r2SCAN+D3(BJ) run on Ca₂SrTe₃ (Immm), (001)-oriented surface, thickness t = 6.8 Å finished: specific surface energy = 0.89 J m-2
DFT-r2SCAN run on ordered Mg₀.₂₅Cd₀.₇₅Te (Cm) finished: E_f = -0.69 eV per atom
DFT-PBEsol run on IrCr₃ (Immm) finished: calculated Eg = 0.00 eV [measured: IrCr3 (Pm-3n): band gap 0 eV (a metal, no gap)]
optPBE-vdW run on In3P2Sb (P3m1), neutral P interstitial, 48-atom cell, from the pure elements (remark: doubtful: it includes the strain energy of another functional's geometry) finished: formation enthalpy = 2.46 eV
HISS run on Ir₂La₃ (R3̄), Y replacing La (14-fold site), substituted fraction x = 1/18 finished: density of states within about 0.4 eV of the Fermi energy = 0.620 states/eV per atom
DFT-PBEsol run on GaNb (I4₁/amd), (001)-oriented surface, thickness t = 14.8 Å finished: electron work function = 4.07 eV
DFT-HSE06 run on Cu8P (I4/mmm), (100) surface, 7.6 Å film (remark: doubtful: it includes the strain energy of another functional's geometry) finished: specific surface energy = 1.25 J m-2
HSE06+D3(BJ) run on Bi₂In₂Te₅ (P3̄m1) (remark: doubtful) finished: density of states within about 0.4 eV of the Fermi energy = 0.309 states/eV per atom
DFT-PBEsol run on Y₂SrO₄ (Cmcm) finished: conduction-band effective mass = 0.71 m_0
DFT-r2SCAN run on BaCaIr2N2 (P-4m2), neutral Ba vacancy, 24-atom cell, from the pure elements (remark: doubtful) finished: formation enthalpy = 4.41 eV
PBEsol+DMFT run on Ni₃PdFe₂Mn₂ (P4/mmm) finished: largest paramagnetic-state d-shell local moment at long times = 3.361 μ_B, maximum equal-time d-shell moment = 3.551 μ_B
r2SCAN+SOC run on Al₈CuRh₂ (C2/m), (010)-oriented surface, thickness t = 6.8 Å finished: density of states within about 0.2 eV of the Fermi energy = 0.450 states/eV per atom
optPBE-vdW run on AlZnBaSi₂ (I4̄m2), neutral vacancy on the Si sublattice, 25-atom supercell, elemental reference states (remark: doubtful: it includes the strain energy of another functional's geometry) finished: formation enthalpy = 0.77 eV
HSE03 run on Al₃CoTi₄ (Cm) finished: calculated Eg = 0.00 eV
HISS run on AlNaP₂Se₆, ultrathin sheet finished: electron affinity χ = 3.47 eV
DFT-r2SCAN run on CrNaSe₂ (R3m), Cl replacing Se (site 2 of 2), substituted fraction x = 1/14 finished: total spin moment ms of the cell = 22 μ_B, maximum local spin moment = 3.288 μ_B
DFT-HSE06 run on CuCd₂MgO₄ (Cmmm) finished: calculated Eg = 1.75 eV
rVV10 run on ordered ZrSe₀.₇₅Te₁.₂₅ (Pm), ultrathin sheet, 2 ML finished: cleaving energy = 0.43 J m-2
DFT-PBEsol run on CdSe (Pmmn), (100)-oriented surface, thickness t = 6.5 Å finished: specific surface energy = 0.33 J m-2
PET-OMat-S (machine-learned potential) run on Pt3Si (Pnma), (100) surface, 8.3 Å film finished: specific surface energy = 1.51 J m-2
DFT-r2SCAN run on In₂IrBa (Cmcm) finished: volume per atom = 26.3 Å3/atom [measured: volume 25.71 Å³/atom (diffraction)]
DFT-r2SCAN run on NiTiHfSi₂ (I4̄m2), (100)-oriented surface, thickness t = 7.6 Å finished: specific surface energy = 1.75 J m-2
r2SCAN+rVV10 run on Cr₂ZnBaO₈ (R3̄), neutral antisite Ba on the Zn sublattice, 48-atom supercell, elemental reference states finished: formation enthalpy = -2.44 eV
DFT-PBEsol run on Ti3V2Al (Cmmm) finished: bulk elastic modulus = 136 GPa
DFT-r2SCAN run on Mg4Zn2S4TeSe (Cm) finished: harmonic average of the effective mass of holes over crystal directions = 0.697 m_0, mixing energy relative to Mg₂ZnS₂Se and Mg₂ZnS₂Te in the Cmc21 structure = 4.605 meV per atom
DFT-HSE06 run on Ga₃Sc₄Si (Pmm2), Sb replacing Si, substituted fraction x = 1/4 finished: ΔE_sub = -0.08 eV
DFT (LDA) run on RhAsS (Pca2₁), (010)-oriented surface, thickness t = 17.3 Å (remark: doubtful: it includes the strain energy of another functional's geometry) finished: specific surface energy = 1.72 J m-2
DFT-HSE06 run on La₂MgP₂, (100)-oriented film, film thickness ~12 Å, plane indexed on the ordered lattice, Sm replacing the outermost La atoms finished: net magnetic moment μ = 0.91 μB per atom
DFT-PBEsol run on Cu₇Pt₃ (C2/m) finished: density of states within about 0.2 eV of the Fermi energy = 0.437 states/eV per atom, G_VRH = 64.48 GPa, Hill Young's modulus EH = 175.0 GPa, Hill-averaged Poisson ratio = 0.357, polycrystalline P-wave velocity = 4.613 km s⁻¹, shear sound speed (polycrystalline) = 2.174 km s⁻¹
r2SCAN+rVV10 run on Ag₂MgGeS₄ (I4̄), (100)-oriented surface, thickness t = 11.3 Å finished: specific surface energy = 0.76 J m-2
DFT-PBEsol run on VSnS3Se (Ima2) finished: density of states within about 0.4 eV of the Fermi energy = 0.513 states/eV per atom, degree of spin polarisation around EF = 29.58 %, G_VRH = 21.84 GPa, Hill Young's modulus EH = 54.78 GPa, maximum local spin moment = 0.769 μ_B, Hill-averaged Poisson ratio = 0.254
BLYP run on γ′-Co₃Ta finished: density of states within about 0.4 eV of the Fermi energy = 1.048 states/eV per atom